Calculated properties

## sodium silver indium chloride NaAg2InCl6 (space group R3, no. 146)
optB88-vdW results
average volume per atom: 24.2 A^3/atom

## tungsten dinitride (space group R-3m, no. 166)
PBEsol results
average volume per atom: 9.6 A^3/atom

## Be4FeSi (space group F-43m)
BEEF-vdW results
average volume per atom: 8.4 A^3/atom

## AlAu7 intermetallic (space group P2/m, no. 10)
PBEsol results
average volume per atom: 16.7 A^3/atom

## C18H10S4 (space group P-1), at 4 GPa
rVV10 results
average volume per atom: 10.0 A^3/atom

## chalcopyrite CdSiAs2 (space group I-42d)
PBEsol results
average volume per atom: 23.7 A^3/atom

## tungsten carbide (space group Fm-3m, no. 225)
LDA results
average volume per atom: 10.2 A^3/atom
experiment: WC (P-6m2): volume 10.32 Å³/atom (diffraction)

## Mo4Rh8Co3Ni intermetallic (space group Cm, no. 8)
PBEsol results
average volume per atom: 13.0 A^3/atom